First-principles data

crystal  space group  system  functional  result  measured
zinc-blende AlSb  -  -  an optimally tuned hybrid with spin-orbit coupling  theoretical Eg 1.7 eV  band gap = 1.6 eV
La4AsTe3  Cmmm  -  r2SCAN  magnetic moment per atom 0.0 μB per atom  -
Ti6C3N2H  C2/m  (131)-oriented surface, slab: large  the study of adsorption in BEEF-vdW (on RPBE's structures)  BEEF-vdW error estimate for E_ads(H) 0.10 eV  -
AgInSe2  R-3m  (10-17)-oriented surface  r2SCAN  surface formation energy 0.3 J m-2  -
Nb2Fe3Co  P63/mmc  element: Fe  r2SCAN, contact part  Fe contact hyperfine field Bc 19.0 T  -
rock-salt TaC  -  non-spin-polarized  r2SCAN  theoretical Eg 0.0 eV  -
Y3AlO6  Cmc21  (110)-oriented surface  band alignment in G0W0 (on r2SCAN's bands)  G0W0 ionization potential 6.81 eV; G0W0 electron affinity of the most stable surface 0.04 eV  -
SrCu2Ga  R-3m  (10-17) surface  r2SCAN  surface formation energy 1.0 J m-2  -
Sb7(PF6)F34  P-1  -  HSE06  theoretical Eg 5.9 eV  -
fergusonite GdNbO4  -  -  r2SCAN  elongation of the Wulff polyhedron 1.07; Wulff shape flatness 1.36; surface area fraction of the dominant form on the equilibrium crystal shape 29 %; average surface energy of the equilibrium crystal shape 1.05 J m-2; formation energy E_f of 5 nm NPs -3.303 eV per atom; sphericity of the Wulff shape 0.912  -
CuC6O4N6H4  C2/m  (40-1)-oriented surface  r2SCAN+rVV10  surface formation energy 0.2 J m-2  -
Bi2Pt2O7 pyrochlore  -  neutral V_O defect  r2SCAN  ΔM_tot per vacancy 0.00 Bohr magnetons  -
RaMo3Te3  P63/m  -  r2SCAN+rVV10  theoretical Eg 0.0 eV  -
TiNb3Sn2C2  P3m1  -  r2SCAN  enthalpy of formation -0.6 eV per atom  -
ordered Cd0.25Zn0.75Te  R3m  -  HSE06  theoretical Eg 1.9 eV  -
AgAuS2  C2/m  -  r2SCAN  magnetic moment per atom 0.0 μB per atom  -
TaFeSi  Pnma  no spin  r2SCAN  average volume per atom 13 Å^3/atom  -
Mg6PtAg5  Cmmm  -  r2SCAN  bulk elastic modulus 77 GPa  -
Ba3ZnNb2O9  P-3m1  (01-12)-oriented surface  r2SCAN  surface formation energy 0.9 J m-2  -
SnGeO4  Cmmm  neutral O vacancy, O-rich  HSE06  defect formation enthalpy ΔHf 4.0 eV  -
Cu2ZnSiTeS3  Cm  -  r2SCAN+rVV10  shear modulus μ 34 GPa; Young's modulus E 90 GPa  -
YAuTe2  Cm  -  r2SCAN+rVV10  ρ_calc 7.53 g/cm^3; formation energy ΔEcp relative to the most competing phases 43 meV/atom; energy of cohesion 4.32 eV per atom  -
Mg5Au4Zn4  I4/m  -  r2SCAN  magnetic moment per atom 0.0 μB per atom  -
WNi6Zn  Cmmm  -  r2SCAN  shear modulus μ 88 GPa; Young's modulus E 234 GPa  -